{"formula": "In2Cu2O5", "sg": "Pna21", "xc": "r2SCAN+U", "formation energy [eV/atom]": -1.43}
{"formula": "WBaF8", "sg": "P-1", "xc": "r2SCAN", "formation energy [eV/atom]": -3.30}
{"formula": "NiSi2Se5F", "sg": "P-1", "xc": "r2SCAN+rVV10", "formation energy [eV/atom]": -0.76}
{"formula": "Ag4Ba2O3", "sg": "R-3m", "xc": "r2SCAN", "formation energy [eV/atom]": -1.13}
{"formula": "AlAu6P3", "sg": "P21/c", "xc": "r2SCAN+rVV10", "formation energy [eV/atom]": -0.14}
{"formula": "NiLaB", "sg": "Pbam", "xc": "r2SCAN", "formation energy [eV/atom]": -0.28}
{"formula": "NaCr5C9Se8", "sg": "C2/m", "xc": "PBEsol", "formation energy [eV/atom]": -0.32}
{"formula": "SnSi", "sg": "F-43m", "case": "treated as non-magnetic", "xc": "r2SCAN+rVV10", "formation energy [eV/atom]": 0.15}
{"formula": "brownmillerite Fe2Ca2O5", "observed": "formation enthalpy -511.3 kcal/mol (298 K)", "xc": "r2SCAN+U", "formation energy [eV/atom]": -2.45}
{"formula": "Ta3BC2", "sg": "Pmmn", "xc": "r2SCAN", "formation energy [eV/atom]": -0.74}
{"formula": "Ga2PtCoO6", "sg": "I212121", "xc": "r2SCAN+U", "formation energy [eV/atom]": -1.50}
{"formula": "PtRh5Co4", "sg": "C2221", "xc": "r2SCAN", "formation energy [eV/atom]": -0.04}
{"formula": "LiAl(CO3)2·10H2O", "sg": "P-1", "xc": "r2SCAN+rVV10", "formation energy [eV/atom]": -1.32}
{"formula": "Cu5Si2S", "sg": "I4/mmm", "xc": "r2SCAN", "formation energy [eV/atom]": 0.11}
{"formula": "SnMnMg2O6", "sg": "R-3", "xc": "r2SCAN+U+rVV10", "formation energy [eV/atom]": -2.37}
{"formula": "CuO2", "sg": "C2/c", "xc": "r2SCAN+U", "formation energy [eV/atom]": -0.35}
{"formula": "V2GaO4", "sg": "I41md", "xc": "r2SCAN+U", "formation energy [eV/atom]": -2.37}
{"formula": "Bi3In4Cs", "sg": "R-3c", "xc": "r2SCAN+rVV10", "formation energy [eV/atom]": -0.17}
{"formula": "Hf2PNSe", "sg": "P-3m1", "xc": "r2SCAN+rVV10", "formation energy [eV/atom]": -1.60}
{"formula": "AlN", "sg": "F-43m", "observed": "AlN (P63mc): formation enthalpy -318 kJ/mol, or -1.65 eV/atom (298 K, Kubaschewski thermochemical tables)", "xc": "r2SCAN+rVV10", "formation energy [eV/atom]": -1.65}
{"formula": "Cu3Mo", "sg": "P-1", "xc": "r2SCAN", "formation energy [eV/atom]": 0.05}
{"formula": "ScCrTaO7", "sg": "Ima2", "xc": "r2SCAN+rVV10", "formation energy [eV/atom]": -2.71}
{"formula": "Hg2SiOF6", "sg": "Fd-3m", "xc": "r2SCAN", "formation energy [eV/atom]": -2.30}
{"formula": "Mo3HfO6", "sg": "P-1", "xc": "r2SCAN", "formation energy [eV/atom]": -2.36}